Computed values

low clinoenstatite MgSiO₃, +1.6% biaxial strain in the (010) plane, other dimensions held; HSEsol; theoretical Eg (direct) 6.451 eV [expt.: unstrained MgSiO3 (enstatite, Pbca): band gap = 8.8 eV (300 K, normal-incidence specular reflectance)]
trigonal Pt₂Ge₃ (P3̄m1); GGA-PBE; average volume per atom 18.4 Å³ per atom
trigonal WAlCO (P3m1); GGA-PBEsol; average volume per atom 11.6 Å³ per atom
Hg3As2 (Pn-3m); GGA-PBEsol; D(E) averaged from about 0.2 eV below to about 0.2 eV above EF 0.444 states/eV per atom
trigonal HfSiO₄ (P3̄m1); GGA-PBEsol; theoretical band gap 4.22 eV [expt.: HfSiO4 (amorphous): band gap = 6.0 eV]
monoclinic Sn₂OF₂ (C2/m), +0.5% biaxial strain in the (001) plane; LDA (remark: doubtful: the k-points may have missed a band edge, or a crossing of bands); hole conductivity effective mass (directional harmonic mean) 0.926 m_0
rhombohedral ordered Hg₀.₅Zn₀.₅S₀.₅Te₀.₅ (R3m), +1% uniaxial strain along [11-20]; PET-OMat-S (machine-learned potential); average volume per atom 28.1 Å³ per atom
orthorhombic VTaK₂O₆ (Amm2), -2.25% biaxial strain in the (001) plane; GGA-PBEsol; length of lattice vector a 7.422 angstrom; unit-cell parameter b 5.527 angstrom; cell length c 5.824 angstrom; crystallographic density Dx 5.645 g/cm³; average nearest-neighbor distance 1.976 angstrom; minimum first-shell distance around K 2.667 angstrom
rhombohedral ordered W₀.₅Mo₀.₅S₂ (R3m), +2% uniaxial strain along [11-20]; vdW-DF-C09; theoretical Eg (direct) 1.512 eV [expt.: unstrained W0.5Mo0.5S2 (alloy, 2H, P63/mmc): smallest direct gap = 1.94 eV (80 K, reflectance spectroscopy)]
orthorhombic ordered Sn₀.₂₅Ge₀.₅Si₀.₂₅O₂ (Cmmm), -0.5% uniaxial strain along [100]; SCAN; theoretical band gap 2.42 eV
CuScZr2 (Pmm2), at 6 GPa; GGA-PBEsol; D(E) averaged from about 0.2 eV below to about 0.2 eV above EF 1.304 states/eV per atom
InBiSe₃, sheet, +3.6% uniaxial strain in its plane, at right angles to a shortest lattice vector; r²SCAN; E_vac − E_CBM 5.04 eV
SnTe, sheet; LDA (remark: doubtful); electron effective mass 0.07 m_0
hexagonal ordered Ta₀.₂₅Nb₀.₇₅N (P6̄m2), -1.6% uniaxial strain along [11-20]; GGA-PBE; cell length c 11.20 angstrom; crystallographic density Dx 10.06 g/cm³; average nearest-neighbor distance 2.202 angstrom; minimum first-shell distance around Nb 2.201 angstrom; maximum distance from Nb to its first-shell neighbors 2.228 angstrom; mean lateral strain ε_lat 0.394 %
tetragonal ZnCu₂GeTe₄ (I4̄2m), +1.6% biaxial strain in the (001) plane; PBE+D3(BJ) (remark: doubtful); D(E) averaged from about 0.2 eV below to about 0.2 eV above EF 0.111 states/eV per atom
SrPbHf2O6 (Pmm2); GGA-PBEsol; theoretical Eg (direct) 3.647 eV
GeSb₂Te₄, sheet; LDA; theoretical band gap 0.31 eV
trigonal ordered Ga₀.₅Al₀.₅N (P3m1), -1.6% biaxial strain in the (0001) plane; PET-OMAD-S (machine-learned potential); strain energy per atom 7.652 meV per atom; avg. in-plane stress (+ = tension) -7.167 GPa
tetragonal ordered Mg₀.₂₅Zn₀.₇₅O (I4̄2m), -0.75% biaxial strain in the (001) plane; GGA-PBE; length of lattice vector a 4.586 angstrom; cell length c 9.339 angstrom; crystallographic density Dx 4.809 g/cm³; average nearest-neighbor distance 1.989 angstrom; minimum first-shell distance around Zn 2.003 angstrom; maximum distance from Zn to its first-shell neighbors 2.004 angstrom
cubic perovskite CsGeCl₃; GGA-PBE; electron effective mass 0.14 m_0
rhombohedral Sn₂Au₃Ag₃ (R3m), on the lattice of Ag3Cu3Sn2; PW91; D(E) averaged from about 0.2 eV below to about 0.2 eV above EF 0.246 states/eV per atom
monoclinic Al₂InScO₆ (Cm); GGA-PBE (remark: doubtful); hole conductivity effective mass (directional harmonic mean) 3.558 m_0
AlCl3 (Pm-3m); PBE+D3(BJ) (remark: doubtful: it includes the strain energy of another functional's geometry); energy per atom referenced to the R3̄c structure 192.4 meV per atom
orthorhombic ordered PbTi₀.₅Hf₀.₅O₃ (Amm2), at 3 GPa; GGA-PBEsol; hole conductivity effective mass (directional harmonic mean) 0.514 m_0
V4CN3 (P3m1), -2.25% uniaxial strain along [11-20]; r²SCAN; length of lattice vector a 3.041 angstrom; cell length c 10.88 angstrom; crystallographic density Dx 4.988 g/cm³; average nearest-neighbor distance 1.884 angstrom; minimum first-shell distance around N 1.862 angstrom; maximum distance from N to its first-shell neighbors 1.944 angstrom
wurtzite InAs (P6₃mc); r²SCAN; wavenumber of the lowest-lying optical phonon at the Brillouin zone centre (negative if imaginary) 41.78 cm^-1
rhombohedral AlLuGa₂O₆ (R3); MACE-MPA-0 (machine-learned potential); formation enthalpy -2.69 eV atom⁻¹
hexagonal Fe₅Si₃ (P6₃/mcm), -1% biaxial strain in the (0001) plane; RPBE; D(E) averaged from about 0.4 eV below to about 0.4 eV above EF 0.816 states/eV per atom; spin polarisation of the electronic states near the Fermi level -50.48 %; highest spin magnetic moment among all atomic sites 1.874 μ_B [expt.: unstrained Fe5Si3 (D8_8 (Mn5Si3 type), P63/mcm): ordered moment = 1.05 μB (for Fe, 0 K, 4d site)]
orthorhombic GaIn₂P₃ (Imm2), +1.5% uniaxial strain along [100]; MACE-MPA-0 (machine-learned potential); strain energy per atom 1.428 meV per atom; uniaxial normal stress (compression negative) 1.227 GPa
tetragonal CoMn₇Cd₄O₁₆ (P4̄m2); PBE+U; total magnetic moment per atom 1.07 μ_B/atom
orthorhombic Pd₂Pt₄GeSi₂ (Immm), +3% uniaxial strain along [010], other dimensions held; PET-OMat-S (machine-learned potential); strain energy per atom 9.847 meV per atom; uniaxial normal stress (compression negative) 6.302 GPa
ordered VS₁.₅Se₀.₅, sheet; GGA-PBEsol; D(E) averaged from about 0.2 eV below to about 0.2 eV above EF 0.534 states/eV per atom; spin polarisation of the electronic states near the Fermi level -10.55 %; highest spin magnetic moment among all atomic sites 0.712 μ_B